Computed values

Within r2SCAN, WAg (Pm-3m) (pressurized to 2 GPa) is found to have a density of electronic states g(E) within roughly 0.2 eV on either side of the Fermi level of 1.161 states/eV per atom and a mean Fermi speed of 3.957 10⁵ m/s.

Within LDA, SnMoS4 (P-6m2) is found to have a formation energy of -0.56 eV atom⁻¹.

Within LDA, Cd4SeSTe2 (P4/mmm) is found to have a V/N of 23.7 Å^3/atom.

ScAlO3 (I4/mcm) (at 3 GPa) was studied in MACE-MPA-0+D3(BJ) (machine-learned potential), where its V/N equals 9.2 Å^3/atom. Experimentally, ScAlO3 (Pnma) at ambient pressure has a volume of 9.30 Å³/atom (283 K, diffraction).

CuAu-ordered AgInSe2 (P-4m2) (-1.5% biaxial strain in the (110) plane) was studied in PBEsol, where its ΔE vs. the undeformed cell equals 1.547 meV atom⁻¹ and its avg. in-plane stress (+ = tension) equals -0.599 GPa.

Within r2SCAN, Bi2SeTe2 (Cm) is found to have a computed band gap of 0.54 eV. Experimentally, Bi2SeTe2 (kawazulite, rhombohedral tetradymite-type, R-3m) has a band gap of 0.3 eV (single crystal, 295 K, infrared reflectance with Kramers-Kronig analysis).

Within MACE-MPA-0 (machine-learned potential), MgCdZn2O4 (Pm) is found to have a formation energy of -1.55 eV atom⁻¹.

Within SevenNet-0 (machine-learned potential), calcium metatantalate (P42/mnm) (remark: without LO-TO splitting) is found to have a top zone-centre optical mode of 846 cm-1.

Ni3Cu3Sn2 (P-6m2) (+4.5% shear strain between [11-20] and [1-100]) was studied in r2SCAN, where its density of electronic states g(E) within roughly 0.2 eV on either side of the Fermi level equals 0.490 states/eV per atom.

Within r2SCAN, GeTe (P63/mmc) is found to have a formation energy of 0.06 eV atom⁻¹. Measurements on GeTe (R3m) find a formation enthalpy of -33.5 kJ/mol.

Within LDA, Sc5SbSe4Te5 (Cm) is found to have a crystallographic density Dx of 5.460 g/cm^3, a nearest-neighbor distance averaged over all atoms of 2.702 Å, a unit cell dimension a of 20.59 Å, a b of 3.943 Å, a c lattice constant of 10.62 Å and a lattice parameter β (conventional cell) of 113.4 °.

FePt (R-3m) was studied in revTPSS, where its net magnetization equals 1.65 μ_B/atom. In the lab, FePt (P4/mmm) shows a net moment of 1.7 μB/atom.

RuRh (P-3m1) was studied in MACE-MPA-0 (machine-learned potential), where its V/N equals 14.0 Å^3/atom.

Within PBEsol, In4Ga2P3As3 (Cm) ([001] axis strained uniaxially by -1.5%) is found to have a ΔE vs. the undeformed cell of 1.677 meV atom⁻¹ and a uniaxial tensile stress (negative in compression) of -1.410 GPa.

AgFeGa4Se8 (C2) was studied in PBE, where its formation energy equals -0.44 eV atom⁻¹.

B2PN (P-4m2) ((001) in-plane biaxial strain of -1.6%) was studied in GFN1-xTB (tight binding) (remark: without LO-TO splitting), where its top zone-centre optical mode equals 916 cm-1.

Within PBEsol, beta-quartz GeO2 (P6222) (remark: doubtful) is found to have a hole effective mass (harmonic mean over directions) of 3.479 mₑ.

Within PBE, Pb3Zr2HfO9 (Pm) is found to have a computed band gap of 2.64 eV.

Within PBEsol, rutile tungsten(IV) oxide (+2.4% equibiaxial strain in (001), other strain components zero) is found to have an avg. in-plane stress (+ = tension) of 17.14 GPa.

Within r2SCAN, a freestanding sheet of nickel monotelluride is found to have a density of electronic states g(E) within roughly 0.2 eV on either side of the Fermi level of 0.830 states/eV per atom.

Within optB86b-vdW, YScIn2N4 (Pmm2) is found to have a V/N of 12.9 Å^3/atom.

Within r2SCAN, CuAu-ordered Ga2PAs (P-4m2) is found to have a VRH shear modulus G of 56.62 GPa, a polycrystalline Young's modulus (Hill) of 138.6 GPa, a stiffness matrix element C11 of 176.9 GPa, a stiffness matrix element C12 of 27.00 GPa and a stiffness matrix element C13 of 55.10 GPa.

calcium titanium trioxide (Cmcm) was studied in WC, where its computed smallest valence-to-conduction band gap at the same k-point equals 2.111 eV. In the lab, CaTiO3 (orthorhombic perovskite, Pnma) shows a smallest direct gap of 3.5 eV (Gamma-Gamma, approximate).

Zn2SbBr (R3m) (in the unit cell of Zn2AsBr) was studied in PBE+D3(BJ), where its density of electronic states g(E) within roughly 0.2 eV on either side of the Fermi level equals 0.167 states/eV per atom and its mean Fermi speed equals 4.312 10⁵ m/s.

MgCdSnGeO6 (R3) ((0001) in-plane biaxial strain of +3%) was studied in PBEsol, where its hole effective mass (harmonic mean over directions) equals 1.992 mₑ, its ΔE vs. the undeformed cell equals 20.94 meV atom⁻¹ and its avg. in-plane stress (+ = tension) equals 10.05 GPa.

tungsten mononitride (P63/mmc) ([1-100] axis strained uniaxially by +1.5%) was studied in SevenNet-0 (machine-learned potential), where its V/N equals 10.4 Å^3/atom. In the lab, unstrained WN (P-6m2) shows a volume of 10.23 Å³/atom (diffraction).

Within PBE, BaSnO2 (R3m) (remark: doubtful) is found to have a V/N of 21.9 Å^3/atom.

Within PBEsol, Co2InP (P21) is found to have a crystallographic density Dx of 8.109 g/cm^3, a nearest-neighbor distance averaged over all atoms of 2.233 Å, a unit cell dimension a of 4.520 Å, a b of 4.514 Å, a c lattice constant of 5.296 Å and a lattice parameter β (conventional cell) of 92.15 °.

Within PBE, Ti2CO (R-3m) (+2% biaxial strain in the (11-20) plane) is found to have a V/N of 10.4 Å^3/atom.

Within PBE, CuIn2Al3O8 (Cm) is found to have a density of electronic states g(E) within roughly 0.4 eV on either side of the Fermi level of 0.114 states/eV per atom, a spin polarization around the Fermi energy of -22.20 % and a maximum atom-resolved spin moment of 0.090 μB.

Within PET-OMat-S (machine-learned potential), ZnHgSeTe (P3m1) is found to have a lowest ω_opt(Γ) (< 0 if imaginary) of 28.49 cm-1.

Within PBEsol, CdMnSSe (Cm) is found to have a computed band gap of 0.87 eV.